Computed values

r²SCAN gives intermetallic Ti$_4$CoIr in P3m1 a V/N of 15 Å3/atom.
r2SCAN+U gives the (201) surface of LiFeP2O7 in C2 a surface energy per unit area of 0.3 J/m2.
r²SCAN predicts that a (101)-oriented surface of BiInO$_3$ (bismuth indium oxide) in Pbam (remark: perhaps lowered by a distortion) has a surface energy per unit area of 1.0 J/m2.
r²SCAN predicts that intermetallic Mo$_2$CoSn in Pmmm (remark: the magnetic order is undecided) has a magnetic moment of 0.0 μB/atom.
r2SCAN+rVV10 predicts that MoMn$_3$As$_3$ (molybdenum manganese arsenide) in Cmcm has a theoretical density of 7.19 g/cm3, an energy relative to competing phases of 64 meV/atom, a cohesion energy of 3.99 eV atom⁻¹ and a total DOS at the Fermi energy of 0.44 per eV per atom.
r²SCAN gives intermetallic YNb$_3$Fe$_8$ in P3m1 a magnetic moment of 1.4 μB/atom.
r²SCAN gives Ta5AuC4 in R-3m a V/N of 13 Å3/atom.
r2SCAN+DMFT at 600 K with a fixed double counting gives Cr$_2$N (chromium nitride) in P-31m (double counting: fixed, bands: r2scan, kelvin: 600) a relative DMFT spectral weight of the magnetic ions at the poorer gap edge (taken as 0 for no gap or a gap set by a wide band) of 0.00 %.
As measured, BaCu2S2 (Pnma) has a volume of 19.51 Å³/atom (diffraction). r2SCAN+rVV10 gives BaCu2S2 in P-3m1 a V/N of 20 Å3/atom.
r2SCAN+rVV10 predicts that a (130)-oriented surface of Ag$_2$SeO$_3$ in P2$_1$/c has a surface energy per unit area of 0.6 J/m2.
a photovoltaic cell's simulation (drift-diffusion, with HSE06's gap and AMSET on r2SCAN's bands) gives ordered Cd$_{0.25}$Zn$_{0.75}$SiAs$_2$ in P-4 (light: 638, lifetime: 1, gap: HSE06, bands: semilocal) a monochromatic cell efficiency η at 638 nm of 52.6 %, a Voc (638 nm laser) of 1.27 V, an I$_{sc}$ per watt of incident laser power at 638 nm of 506 mA/W and a fill factor under 638 nm laser illumination of 82 %.
r²SCAN gives IrCuSi$_2$ (iridium copper silicide) in P2$_1$/m a theoretical density of 9.08 g/cm3, a cohesion energy of 5.42 eV atom⁻¹ and a total DOS at the Fermi energy of 0.361 per eV per atom.
r2SCAN+U predicts that CuFe3O6 in Ia-3 has a bulk modulus of 197 GPa.
r²SCAN gives Zn$_2$In$_2$NbN$_5$ (zinc indium niobium nitride) in P2$_1$ a magnetic moment of 0.0 μB/atom.
r2SCAN+rVV10 predicts that AuSb$_2$Xe$_2$F$_{12}$ in P-1 has a theoretical density of 5.17 g/cm3, an energy relative to competing phases of -8 meV/atom and a cohesion energy of 3.14 eV atom⁻¹.
diffusion Monte Carlo on cohesion (with LDA's fixed nodes, against r2SCAN) predicts that cristobalite-type PON in I2$_1$2$_1$2$_1$ has a DMC correction to the cohesive energy of -0.02 eV atom⁻¹.
r2SCAN+rVV10 gives Mg$_3$WP$_4$ (magnesium tungsten phosphide) in P-1 a V/N of 19 Å3/atom.
the RPA on two polymorphs gives sillimanite (Al$_2$SiO$_5$) in Pnma a RPA correction to the energy relative to the starting structure of 0.0 meV/atom, an E$_{RPA}$ − E$_{RPA}$(start) of 0.0 meV/atom and a lowering of the energy above the initial structure by the random-phase approximation (RPA) of 0.0 meV/atom.
r2SCAN+U predicts that CuO (copper oxide) in Cc has an energy gain ΔE of the lowest spin order identified, collinear or noncollinear, vs. the candidate's own order of 2.6 meV per magnetic atom, a frozen-geometry noncollinear (NCL) energy gain of 0.7 meV per magnetic atom, an angle between moments on the nearest non-collinearly aligned neighbours of 34 deg, an energy lowering from the most stable collinear to a non-collinear spin structure of 0.9 meV per magnetic atom, an energy gain of noncoplanar order over the lowest coplanar or collinear state of 0.0 meV per magnetic atom and a stabilisation of the most favourable collinear or non-collinear magnetic structure with respect to FM of 30 meV per magnetic atom.
r²SCAN predicts that TlGeSe3 in P1 has a V/N of 30 Å3/atom.
PBEsol gives K4InTi4SbTe8 in P3m1 a theoretical density of 5.00 g/cm3 and a total DOS at the Fermi energy of 0.28 per eV per atom.
r2SCAN+rVV10 gives Ag$_{22}$Cd$_{14}$Zn$_8$S$_9$ (silver cadmium zinc sulfide) in P-4m2 a modulus of rigidity of 29 GPa and a Young modulus of 79 GPa.
r²SCAN predicts that La$_2$WO$_5$ (lanthanum tungsten oxide) in P4$_2$/m has a formation energy from the elements of -3.1 eV atom⁻¹.
r²SCAN predicts that Al$_3$VO$_7$ (aluminum vanadium oxide) in R3m has a theoretical density of 3.37 g/cm3, an energy relative to competing phases of 58 meV/atom and a cohesion energy of 6.22 eV atom⁻¹.